Computed values

Formula, Symmetry, Case, Theory, Remark, Result, experimental value
Mg2Pb3, R-3m, under +2.4% shear between [0001] and [11-20], r²SCAN, -, theoretical band gap 0.00 eV, -
RbLiMgCl4, I4mm, -, PET-OMat-S (machine-learned potential), -, formation energy -1.92 eV per atom, -
Li2LaInTe4, P2/m, -, GGA-PBEsol, without LO-TO splitting, highest zone-center phonon 273 cm⁻¹, -
Cu3TaS2Te2, Cmm2, -1.5% [010] uniaxial strain, r²SCAN, without LO-TO splitting, highest zone-center phonon 408 cm⁻¹, -
Ti2TaVC4, P2/m, -, GGA-PBEsol, -, volume 9.9 Å³ per atom, -
Zr2GaN, R-3m, -, OFR2, -, volume 15.8 Å³ per atom, -
pyrochlore scandium disilicate, -, external pressure of 8 GPa, r²SCAN, -, volume 8.8 Å³ per atom, Sc2Si2O7 (C2/m) at ambient pressure: volume 11.47 Å³/atom (diffraction)
LuCuO2, P63/mmc, -, r²SCAN, -, mean lattice thermal conductivity at 300 K 19.69 W/(m K); lattice thermal conductivity across the c axis at 300 K 18.84 W/(m K); mean lattice thermal conductivity at 300 K with a single isotope of each element 19.90 W/(m K), -
aluminum nitride (AlN), -, -2% [0001] uniaxial strain, PET-OMAD-S (machine-learned potential), -, volume 10.3 Å³ per atom, unstrained AlN (P63mc): volume 10.43 Å³/atom (diffraction)
Ge2SeTe, R3m, under biaxial strain of +1% in the (0001) plane, rev-vdW-DF2, -, "energy relative to the unstrained cell 1.314 meV/atom; mean in-plane stress, positive in tension 0.820 GPa", -
LiO2Cl, Cmcm, -, r2SCAN+D3(BJ), -, lowest optical phonon at the zone centre (negative if imaginary) 50.66 cm⁻¹, -
MoCu2Ni, P4/mmm, -, r2SCAN+rVV10, -, theoretical band gap 0.00 eV, -
silver aluminum selenide (AgAlSe2), R-3m, -, DD-RSH-CAM, -, theoretical smallest direct gap 2.441 eV, "AgAlSe2 (chalcopyrite, I-42d): band gap 2.55 eV"
GaAlP2, C2/m, at 1 GPa, r²SCAN, -, longest distance from Ga to its first shell of neighbours 2.502 Å; change in volume -1.204 %, -
Pb4Se2TeS, Cm, -, GAM, doubtful, electron effective mass 0.22 electron masses, -
Ce2Co2Si5Ge, Amm2, -, HSE06, -, formation energy -0.61 eV per atom, -